DFT results

| formula | space group | system | functional | remark | conduction band minimum below the vacuum level [eV] | expt. |
|---|---|---|---|---|---|---|
| ordered Cd₀.₅Zn₀.₅Se (010) surface | Cm | t_film = 4.1 Å | PBEsol | - | 3.6 | - |
| Sc₂Sb₂Se₄TeS | - | 2D form | LDA | doubtful | 4.0 | - |
| gamma-CuBr (110) surface | - | t_film = 7.9 Å | PBEsol | - | 4.2 | - |
| WMoTe4 | - | neutral Mo-on-W antisite in a sheet, under +0.8% of biaxial strain in its plane, 36-atom cell | HSE06 | - | 3.7 | - |
| Sn₂BiSb₃Te₈ | Cm | 2D form, 2 monolayers | rev-vdW-DF2 | - | 4.5 | - |
| sinoite (Si₂N₂O) | - | (110) facet, t_film = 18.9 Å | PBE | - | 3.0 | - |
| 3R-MoSe2 | R3m | sheet, 2 layers | HSE06@PBE | doubtful | 3.5 | - |
| CuPt-ordered InAs₀.₅Sb₀.₅ (112̄0) surface | R3m | t_film = 6.7 Å | r2SCAN | - | 4.4 | - |
| ordered Si₀.₅Ge₀.₂₅Sn₀.₂₅ (112̄0) surface | R3m | H-terminated 8.3 Å slab | MS2 | - | 3.3 | - |
| MoS₂ | - | 2D form, biaxial strain ε_∥ = +1.5% | PW91 | - | 4.3 | - |
| GeSi₂N₄ (010) surface | P2₁/m | t_film = 7.4 Å | HSE06@PBE | - | 4.3 | - |
| ordered Sn₀.₅Si₀.₅O₂ (100) surface | P4̄2₁m | t_film = 4.5 Å | LDA | - | 5.8 | - |
| ThSiO4 | I41/amd | (100) surface, 10.7 Å film | r2SCAN | - | 2.2 | - |
| In2PSb | R3m | (11-20) surface, 8.8 Å film | PBEsol | - | 3.9 | - |
| WS₂ | P6₃/mmc | 2D form, 1L | LDA | - | 4.0 | WS2 (R3m): electron affinity 3.62 eV (film, 1 layer, inverse photoemission with UPS) |
| AlInGa4Se6 | - | sheet | PBE+D3 | doubtful | 4.0 | - |
| ordered Sn₀.₅Ge₀.₅Se | Pmc2₁ | 2D form, 2 monolayers | LDA | doubtful | 4.4 | - |
| ordered Sn₀.₂₅Si₀.₂₅Ge₀.₅ (110) surface | I4̄2d | H-terminated 8.3 Å slab | HSE06@PBE | - | 3.3 | - |
| SnBiSbTe4 | - | sheet | PBE+D3 | doubtful | 4.2 | - |
| InGaAlN₃ (010) surface | Cm | t_film = 8.1 Å | PBEsol | - | 4.3 | - |
| ordered In₀.₅Ga₀.₅Se | P3̄m1 | 2D form, 3 monolayers | PBE0@PBE | doubtful | 4.0 | - |
| SnO₂ (110) surface | I4̄2d | t_film = 8.3 Å | PBE | - | 6.5 | SnO2 (P42/mnm): electron affinity 4.5 eV |
| alpha-GeSe | - | 2D form, 1L | r2SCAN | - | 3.3 | GeSe (Pnma): electron affinity 4.27 eV (ionisation energy less the band gap) |
| Sc₂Se₃ (010) surface | Pnma | t_film = 7.6 Å | PBE | - | 4.6 | - |